HSE06 predicts that MgZnTaN3 (C2/m, no. 12) has a magnetic moment of 0.00 μB/atom. PBE predicts that hexagonal C40 TiSi2 has a formation energy of -0.55 eV/atom. Experimentally, TiSi2 (Fddd) has a formation enthalpy of -170.9 kJ/mol (powder, high-temperature calorimetry). HSE06 predicts that AgLuTe2 (R3m, no. 160) has a calculated least direct gap of 2.34 eV, a density of 7.11 g/cm³ and an energy above competing phases of -22 meV/atom. When AgLuTe2 (trigonal, CuScS2 type, P3m1) is measured, the density is 8.06 g/cm³ (X-ray). r2SCAN+rVV10 predicts that NbO2F (Pmma, no. 51) has a density of 4.01 g/cm³ and a cohesive energy of 6.42 eV/atom. As measured, NbO2F (cubic, Pm-3m) has a density of 4 g/cm³ (298 K). PBE predicts that I (Pm-3m, no. 221) has a magnetic moment of 0.00 μB/atom. HSE06 predicts that CsRb3O2 (R-3m, no. 166) has a volume of 31.7 Å³/atom. HSEsol predicts that Ag2SnTe2 (P4/nmm, no. 129) has a calculated band gap of 0.00 eV. r2SCAN+rVV10 gives Rb3(OH)3·2H2O (Pm, no. 6) a density of 3.16 g/cm³ and a cohesive energy of 3.55 eV/atom. r2SCAN gives KRuO3 (R-3c, no. 167) a density of 4.30 g/cm³, an energy above competing phases of 13 meV/atom and a cohesive energy of 4.53 eV/atom. r2SCAN+rVV10 gives V3Ni5Be8 (I4/mmm, no. 139) a magnetic moment of 0.00 μB/atom. PBE gives RbSbF6 (R-3, no. 148) a volume of 18.5 Å³/atom. HSE06 predicts that Ba3MnPdO5 (C2/c, no. 15) has a calculated least direct gap of 1.54 eV, a density of 6.43 g/cm³ and an energy above competing phases of 102 meV/atom.